PBE+D3 run on NaCl-type TbN finished: volume = 14.8 Å³ per atom; vs measured: volume 15.01 Å³/atom (diffraction)